compound; symmetry; method; remark; result; expt.
Sm₅Zn; Cmcm, orthorhombic; r2SCAN; 4f moments left out; net spin moment 0.00 μ_B/atom; -
Sc₃S₄; I4/mmm, tetragonal; r2SCAN; -; bulk modulus B0 89 GPa; -
LaCuGa₂ (001); Cmmm, orthorhombic; r2SCAN; -; surface formation energy 1.17 J m⁻²; -
half-Heusler YNiSb; -; r2SCAN; -; average volume per atom 21.2 Å^3/atom; volume = 20.96 Å³/atom (diffraction)
Na₃VO₄; Pmn2₁, orthorhombic; r²SCANh; -; ε(0) 4.9; -
ScAl₃N₄; I4̄2m, tetragonal; r²SCAN with independent particles and HSE06's gap, at 589 nm; -; "optical birefringence at λ = 589 nm (provided ħω is below the direct bandgap) 0.001; refractive index n at 589 nm (below the direct band gap) 2.22"; -
In₂(CN₂)₃; R3̄c, rhombohedral; r2SCAN; -; calculated VBM–CBM gap 2.63 eV; -
CaPtGa₄; Cmcm, orthorhombic; r2SCAN; -; "calculated density 7.70 g/cc; decomposition energy (negative if stable) 34 meV per atom; cohesive energy 3.80 eV atom⁻¹; DOS at the Fermi level 0.28 per eV per atom"; -